First-principles data

ordered Sn0.1875Ge0.0625Si0.75 in #8, neutral Sn vacancy defect (next to 3 Si and 1 Sn), 32 atoms/cell
functional: HSE06
density of states within about 0.4 eV of the Fermi level: 0.089 states/eV per atom

Y2Pd2Al in #127, (100) facet, 11.1 Å thin film
functional: HSE06
remark: doubtful: it includes the strain energy of another functional's geometry
surface energy: 1.36 J/m2

CrFCl2 in #71, Se at the Cl position, site fraction 1/16
functional: MVS
net spin moment of the cell: 1.003 μB
largest spin moment on one atom: 2.916 μB

Rb2PdI6 in #87, (101) facet, 12.7 Å thin film
functional: LDA
electron affinity: 5.41 eV

Ti2AgAl3 in #65, (010) facet, 12.4 Å thin film
functional: PBEsol
surface energy: 2.03 J/m2

AuIn2 in Fm-3m
functional: PBEsol
density of states within about 0.4 eV of the Fermi level: 0.320 states/eV per atom

Bi4Sb2Se4Te5 in #8, two-dimensional structure, 1-layer slab
functional: r2SCAN+rVV10
remark: doubtful
electron affinity: 4.55 eV

CuF3, two-dimensional structure
functional: rMS-RPBEl
electron affinity: 8.04 eV

Ga3AlBAs5 in #44
functional: r2SCAN+D3(BJ)
energy of formation: -0.29 eV/atom

Y2ZnAl in #225, (110) facet, 10.0 Å thin film
functional: mBEEF
density of states within about 0.2 eV of the Fermi level: 0.827 states/eV per atom

Cs2KRbTe4Se2 in #8
functional: r2SCANh
remark: doubtful: it includes the strain energy of another functional's geometry
energy of mixing from Cs2KRbTe6 and Cs2KRbSe6 in the Cm structure: 50.23 meV/atom

AgCu in #129, (100) facet, 5.7 Å thin film
functional: r²SCAN
mean distance to the nearest neighbour: 2.567 Å
distance between the film's outermost nuclei: 4.274 Å
shortest distance between two atoms: 2.383 Å

PbAl2TiO6 in C2/c, (001) surface, 8.3 Å film
functional: HSE06
mean distance to the nearest neighbour: 1.847 Å
distance between the film's outermost nuclei: 7.010 Å
shortest distance between two atoms: 1.728 Å

Ta6FeAl2 in #189
functional: PBEsol
density of states within about 0.4 eV of the Fermi level: 0.663 states/eV per atom

La3Pt9ZnB2 in P-3m1, C substituting for B, 1 in 4
functional: r²SCAN
lattice constant a: 5.791 Å
lattice constant c: 9.356 Å
mean distance from the doped site to its 6 nearest neighbours: 2.108 Å
change in volume per atom: -0.122 %

NbWRuCo5 in #25, neutral W on the Ru site, 32-atom supercell, elemental reference states
functional: PET-MAD-S 1.6 (machine-learned potential)
defect formation energy: 0.75 eV

Mg4In3Ga2, thin (110)-oriented layer, thickness: approx. 8 Å, indexing: ordered cell
functional: MS1
work function: 3.94 eV

Ca2NbNi3As4 in #115, neutral As vacancy defect (site 3 of 3), 30 atoms/cell
functional: r²SCAN
density of states within about 0.4 eV of the Fermi level: 0.525 states/eV per atom

SnBr2 in #176, (10-10) facet, 14.3 Å thin film
functional: HSE06
calculated band gap: 3.34 eV
observed: bulk SnBr2 (Pnma): band gap 3.4 eV (powder, 300 K, diffuse reflectance)

Sc3SiSe2 in C2/c, neutral Sc vacancy (site 1 of 2), 36-atom cell, from the pure elements
functional: PET-OMAD-S (machine-learned potential)
defect formation energy: 3.30 eV

LaCuHf2N4 in #63, S at the N position (next to 4 Hf), site fraction 1/16
functional: r²SCAN
lattice constant a: 3.365 Å
lattice constant b: 11.03 Å
lattice constant c: 11.23 Å
mean distance from the doped site to its 4 nearest neighbours: 2.500 Å
change in volume per atom: 2.795 %

CsAc2F7 in #65, (100) facet, 11.6 Å thin film
functional: PBEsol
ionization energy: 7.39 eV

ZrAu2 in #139, (100) facet, 3.5 Å thin film
functional: BEEF-vdW
density of states within about 0.2 eV of the Fermi level: 1.064 states/eV per atom

Ba2Ag4Bi3Sb in #115, neutral Ag vacancy defect (site 3 of 3), 30-atom supercell, elemental reference states
functional: HSE06
remark: doubtful: it includes the strain energy of another functional's geometry
defect formation energy: 0.37 eV

Li2HfF6 in #162
functional: WC
calculated widest gap near the Fermi level: 7.341 eV
calculated gap between filled and empty levels: 7.341 eV

TiMnRh2 in #123, (110) facet, 8.7 Å thin film
functional: PBEsol
mean distance to the nearest neighbour: 2.552 Å
distance between the film's outermost nuclei: 6.630 Å
shortest distance between two atoms: 2.455 Å

tetragonal perovskite PbTiO3, Ta at the Pb position, site fraction 1/8
functional: HSE06
remark: doubtful
net spin moment of the cell: 0.500 μB
largest spin moment on one atom: 0.108 μB

ordered Sr4As0.5P2.5 in #82, neutral P vacancy defect (site 2 of 2), 28 atoms/cell
functional: r2SCAN+SOC
density of states within about 0.4 eV of the Fermi level: 0.500 states/eV per atom

MgY2Te4 in C2/m, (110) surface, 12.2 Å film
functional: HSE06
mean distance to the nearest neighbour: 2.895 Å
distance between the film's outermost nuclei: 11.48 Å
shortest distance between two atoms: 2.760 Å

CoPt3 in Pm-3m, Nb substituting for Co, 25% Nb
functional: HSE06
density of states within about 0.4 eV of the Fermi level: 0.415 states/eV per atom
spin polarisation near the Fermi level: -9.37 %
net spin moment of the cell: 11.17 μB
largest spin moment on one atom: 2.543 μB

InB3N4 in #156, (11-20) facet, 5.5 Å thin film
functional: HSE06
remark: doubtful: the cells may differ in a second way, such as a distortion that only some of them made, so their differences needn't come from the stated change
electron affinity: 3.68 eV

GaAl4PAs4 in #1, Si at the As position (site 4 of 4), site fraction 1/12
functional: r²SCAN
lattice constant a: 3.981 Å
lattice constant b: 5.641 Å
lattice constant c: 10.54 Å
mean distance from the doped site to its 4 nearest neighbours: 2.426 Å
change in volume per atom: 0.206 %